## RbMnSe2O6 (P63mc, hexagonal)
r²SCAN results
net moment: 0.40 μB/atom

## NaZnAs (P4/nmm, tetragonal)
PBEsol results
lattice constant a: 4.124 Å
lattice constant c: 7.042 Å
density: 4.529 g/cm³
mean distance to the nearest neighbour: 2.725 Å
shortest distance from As to its first shell of neighbours: 2.570 Å
longest distance from As to its first shell of neighbours: 2.570 Å
experiment: a = 4.176 Å

## BaNbMnAs2 (I-4m2, tetragonal)
MS2 results
remark: doubtful: it includes the strain energy of another functional's geometry
energy of formation: -0.72 eV/atom

## MgZn5O6 (P3m1), +1% biaxial strain in the (0001) plane
rigid-ion Morse (force field) results
energy relative to the unstrained cell: 1.204 meV/atom
mean in-plane stress, positive in tension: 1.611 GPa

## NaMgHBr2 (Pmmm, orthorhombic), 1.5 GPa
HSE06@PBE results
calculated band gap: 4.90 eV

## SnSi3 (P3m1, trigonal)
PBE results
remark: without LO-TO splitting
top optical phonon: 449 cm-1

## Li2GeTeO6 (R3), +2% biaxial strain in the (0001) plane
PBE results
hole mass (harmonic mean over directions): 2.554 m_e
energy relative to the unstrained cell: 5.858 meV/atom
mean in-plane stress, positive in tension: 5.063 GPa

## GeSSe (P3m1, trigonal), [11-20] axis strained uniaxially by +1%
r²SCAN+rVV10 results
density of states within about 0.2 eV of the Fermi level: 0.160 states/eV per atom

## Nb2SiN (P4/mmm, tetragonal)
PBEsol results
volume: 13.7 Å³/atom

## double perovskite Ba2YNbO6, +1.5% (110) biaxial strain
HSE06@PBE results
calculated smallest direct gap: 4.688 eV
experiment: unstrained Ba2YNbO6 (Fm-3m): band gap 3.8 eV (powder, diffuse reflectance)

## LiY3Pd2Mg2 (R-3m, rhombohedral)
PET-OMat-S (machine-learned potential) results
shear modulus (Hill average): 9.76 GPa
Young's modulus (Hill average): 27.23 GPa
elastic constant C11: 62.05 GPa
elastic constant C12: 45.18 GPa
elastic constant C13: 43.90 GPa
elastic constant C33: 40.31 GPa

## TiAl (P-6m2, hexagonal), biaxially strained by +2% in the (0001) plane, cell otherwise fixed
LDA results
lowest optical phonon at the zone centre (negative if imaginary): 179.2 cm⁻¹

## inverse spinel FeGa2O4 (Imma, orthorhombic)
r²SCAN results
largest spin moment on one atom: 3.630 μB

## Pb2TiSnO6 (Pmm2, orthorhombic), +1.5% (001) biaxial strain
LDA results
hole mass (harmonic mean over directions): 0.569 m_e
energy relative to the unstrained cell: 3.921 meV/atom
mean in-plane stress, positive in tension: 3.353 GPa

## YInN2 (P21/m, monoclinic), +3% (010) biaxial strain
r²SCAN results
lattice constant a: 6.909 Å
lattice constant b: 4.728 Å
lattice constant c: 7.782 Å
density: 6.747 g/cm³
mean distance to the nearest neighbour: 2.365 Å
shortest distance from N to its first shell of neighbours: 2.360 Å

## CuAu-ordered InGaP2 (P-4m2, tetragonal)
GFN1-xTB (tight binding) results
shear modulus (Hill average): 33.17 GPa
Young's modulus (Hill average): 86.28 GPa
elastic constant C11: 123.2 GPa
elastic constant C12: 35.77 GPa
elastic constant C13: 57.05 GPa
elastic constant C33: 102.7 GPa

## InGa3Se4 (Cm, monoclinic)
PBE+D3(BJ) results
mean electron mass: 0.09 m_e

## WNb3S7Se (P3m1, trigonal), +1% (0001) biaxial strain
PBE+D3(BJ) results
strain normal to the (0001) plane: -0.319 %

## fluorite-type MgF2 (Fm-3m, cubic)
r²SCAN results
energy of formation: -3.67 eV/atom
experiment: MgF2 (P42/mnm): formation enthalpy -263.5 kcal/mol (single crystal, 298 K)

## SnGeBi4Te8, two-dimensional crystal, uniaxial strain of +2% in the sheet plane, transverse to the shortest primitive vector, no Poisson relaxation
LDA results
energy relative to the unstrained cell: 2.437 meV/atom
uniaxial stress, positive in tension: 1.695 N/m

## ScNbP2Cl2 (P-6m2, hexagonal)
PBE results
density of states within about 0.2 eV of the Fermi level: 0.574 states/eV per atom

## Zr4HfO10 (R-3m, rhombohedral), 4 GPa
SevenNet-l3i5 (machine-learned potential) results
volume: 11.1 Å³/atom

## NbFeSb (F-43m), +4.5% uniaxial strain along [001]
GW (G0W0@PBEsol) results
calculated band gap: 0.27 eV
experiment: unstrained NbFeSb (F-43m): band gap 0.51 eV (at an unstated temperature, from high-temperature transport measurements)

## In3Al2PSb4 (R3m, rhombohedral)
PET-MAD-S 1.6 (machine-learned potential) results
shear modulus (Hill average): 23.32 GPa
Young's modulus (Hill average): 60.47 GPa
elastic constant C11: 81.01 GPa
elastic constant C12: 32.80 GPa
elastic constant C13: 30.04 GPa
elastic constant C33: 98.56 GPa

## GaNbO2Se2 (Cmmm)
SCAN results
calculated band gap: 0.00 eV

## Hf4Ta3 (Imm2, orthorhombic)
LDA results
longest distance from Hf to its first shell of neighbours: 3.127 Å

## BaPbSn2O6 (Pmm2, orthorhombic)
SevenNet-l3i5 (machine-learned potential) results
lowest optical phonon at the zone centre (negative if imaginary): 35.33 cm⁻¹

## CdNi3Zn4O8 (P3m1, trigonal)
PBE+U results
lattice constant a: 6.726 Å
lattice constant c: 5.215 Å

## CsRbClI (R3m), on the lattice of CsKClI
PBE results
remark: without LO-TO splitting
top optical phonon: 112 cm-1

## LaBiAl2O6 (P4/mmm, tetragonal)
MACE-MPA-0 (machine-learned potential) results
remark: without LO-TO splitting
top optical phonon: 650 cm-1

## AlCl3 (C2/m, monoclinic), +1.5% (001) biaxial strain
MACE-MPA-0+D3(BJ) (machine-learned potential) results
energy relative to the unstrained cell: 2.944 meV/atom
mean in-plane stress, positive in tension: 1.355 GPa

## In3Ga2P2As3 (R3m, rhombohedral), +1% (0001) biaxial strain
optB88-vdW results
calculated band gap: 0.00 eV